DFT results

- W3MoO12 in #25, uniaxial strain ε = -3% along [010]: PBEsol longest distance from O to its first shell of neighbours 1.887 Å, mean transverse strain 1.113 %
- SnGe6C in #156, uniaxial strain ε = +1% along [0001]: r²SCAN mean transverse strain -0.132 %
- CdZnSiTe4 in #5: PBEsol lattice constant a 8.877 Å, lattice constant b 11.12 Å, lattice constant c 6.279 Å, density 5.428 g/cm³, mean distance to the nearest neighbour 2.585 Å
- PdCuAuAl in F-43m, at 5 GPa: PET-OMAD-S (machine-learned potential) volume 14.0 Å³/atom
- titanium dioxide (TiO2) in #62, shear strain of +0.75% between the [100] and [001] directions: HSE06 calculated band gap 4.75 eV; vs experimental value: unstrained TiO2 (anatase, I41/amd): band gap = 3.2 eV (bulk value)
- MgCdZnSe3 in P3m1: WC mean electron mass 0.11 m_e
- Ag4SrP2 in #166: LDA volume 18.4 Å³/atom
- Sr2CuS3 in P-6: PBE density 2.957 g/cm³, mean distance to the nearest neighbour 2.451 Å, lattice constant a 7.045 Å, lattice constant c 4.376 Å, mean distance from the Sr site to its first shell of neighbours 2.956 Å
- SrSnS2 in #25: PW91 (remark: without LO-TO splitting) top optical phonon 224 cm-1
- NaAgO in #139, initial space group I-4m2: revPBE+D3(BJ) calculated smallest direct gap 1.557 eV
- ZrHfPtSe6 in #146: rev-vdW-DF2 calculated band gap 0.55 eV
- MnBiBO4 in #64: PBE+U largest spin moment on one atom 4.590 μB
- GaSbO4 in P3121: SevenNet-l3i5 (machine-learned potential) elastic constant C44 14.64 GPa, Poisson's ratio (Hill average) 0.262, longitudinal speed of sound in a polycrystal 2.966 km/s, transverse speed of sound in a polycrystal 1.684 km/s, elastic Debye temperature 219.5 K
- Sb2SeTe2, sheet, -1.5% uniaxial strain along a shortest lattice vector: PBEsol calculated smallest direct gap 0.825 eV
- TaSiC2 in #186, uniaxial strain ε = -1.5% along [1-100]: PBEsol mean transverse strain 0.353 %
- Pb2SSe in #166: B3LYP calculated band gap 1.47 eV; vs experimental value: PbS0.5Se0.5 (alloy, Fm-3m): band gap = 0.33 eV (300 K)
- In2AsP in P-4m2, +2.4% biaxial strain in the (001) plane, other dimensions held: PBEsol calculated band gap 0.00 eV
- tungsten phosphide (WP) in #109: PBE density of states within about 0.2 eV of the Fermi level 0.546 states/eV per atom, mean Fermi velocity 4.660 10⁵ m/s
- CoNi3Ge2Si2 in #6, (001) biaxial strain, ε = +1%: AM05 volume 12.5 Å³/atom
- Zn2SSe in R3m: PW91 elastic constant C33 125.6 GPa, elastic constant C44 28.23 GPa, Poisson's ratio (Hill average) 0.310, longitudinal speed of sound in a polycrystal 4.864 km/s, transverse speed of sound in a polycrystal 2.552 km/s, elastic Debye temperature 302.4 K
- LiAuSn2 in #164, uniaxially strained by -1.5% along [0001], zero transverse strain: r²SCAN density of states within about 0.2 eV of the Fermi level 0.333 states/eV per atom, mean Fermi velocity 10.21 10⁵ m/s
- Be5S4Se in #119: PET-OMAD-S (machine-learned potential) shear modulus (Hill average) 59.78 GPa, Young's modulus (Hill average) 146.5 GPa, elastic constant C11 179.8 GPa, elastic constant C12 26.71 GPa, elastic constant C13 60.45 GPa, elastic constant C33 145.0 GPa
- aluminum hydride (AlH3) in #167, (10-10) biaxial strain, ε = -1.5%: revPBE volume 8.5 Å³/atom; vs experimental value: unstrained AlH3 (Pnnm): volume = 9.52 Å³/atom (293 K, diffraction)
- SrHg in #221, cell parameters taken from CaHg: MS2 density of states within about 0.2 eV of the Fermi level 0.569 states/eV per atom, mean Fermi velocity 6.911 10⁵ m/s